Calculated properties

Ga5 Hf1 Mn2 [#139], AFM, alternating (110) planes by PBEsol -> net magnetic moment 0.00 μB/atom
Cd1 Gd6 Pd7 [#148] by PBE+U -> net magnetic moment 3.15 μB/atom
As2 Cr1 Pt3 [#72] by r2SCAN (remark: not the ground state) -> net magnetic moment 0.47 μB/atom
EuCu2Al3 [P6/mmm] by r2SCAN -> net magnetic moment 1.14 μB/atom
Co1 Fe1 Si1 [#62], pressurized to 7.5 GPa by PBEsol -> net magnetic moment 0.19 μB/atom
Mn3Rh [P-4m2], +5.4% shear strain between [001] and [110] by r2SCAN -> net magnetic moment 0.00 μB/atom
Fe1 I1 K1 O6 [#149], pressurized to 5 GPa by r2SCAN -> net magnetic moment 0.22 μB/atom
Br3 Rb1 V1 [#194], uniaxial [1-100] strain of +0.75% by r2SCAN -> net magnetic moment 0.60 μB/atom
Al1 Co1 Mn2 [#216] by PBEsol+SOC -> net magnetic moment 1.77 μB/atom; vs measured: saturation moment per atom 0.5 μB (polycrystal, 5 K, SQUID magnetometry)
S8 Sn1 V1 W2 [#44], (010) biaxial strain, ε = -1.5% by r²SCAN+D3(BJ) -> net magnetic moment 0.11 μB/atom
Li1 Mn1 O1 P1 [#51] by HSE06 -> net magnetic moment 0.00 μB/atom
Fe1 O1 Pd1 Te1 [#59], AFM ↑↓↑↓ by PBEsol -> net magnetic moment 0.00 μB/atom
O2 Sn1 V1 [#166] by PBEsol -> net magnetic moment 0.46 μB/atom
Hf1 Ir1 O6 Sr2 [#12], pressurized to 10 GPa by vdW-DF-cx -> net magnetic moment 0.04 μB/atom
CsRb2MnO4 [I-42m], at 1.5 GPa by PBEsol -> net magnetic moment 0.25 μB/atom
Co4PtPd2Ni3 [P4mm], at 20 GPa by PBEsol+SOC -> net magnetic moment 0.95 μB/atom
Cr5 Cu1 Se8 [#216], (001) biaxial strain, ε = +2.4% by LAK -> net magnetic moment 1.07 μB/atom
ordered CrBr$_{3.5}$Cl$_{0.5}$ [#8] by HSE06 -> net magnetic moment 0.40 μB/atom
Mn2 Ni1 O6 Ti1 [#146] by r²SCAN-L -> net magnetic moment 0.60 μB/atom
CaMgCo2Si2 [P-3m1], at 3 GPa by SCAN+rVV10 -> net magnetic moment 0.18 μB/atom
Ni1 O4 V1 [#13], pressurized to 4.5 GPa by WC -> net magnetic moment 0.17 μB/atom
D022 VPt3 [I4/mmm] by rev-vdW-DF2 -> net magnetic moment 0.13 μB/atom; vs measured: saturation moment per atom 0.025 μB (4.2 K, high-field magnetization to 150 kOe)
Cr1 Fe2 Si3 [#65] by HSE12s -> net magnetic moment 1.11 μB/atom
Mg1 O3 V1 [#63], +2.4% (100) biaxial strain, out-of-plane dimension fixed by vdW-DF2 -> net magnetic moment 0.20 μB/atom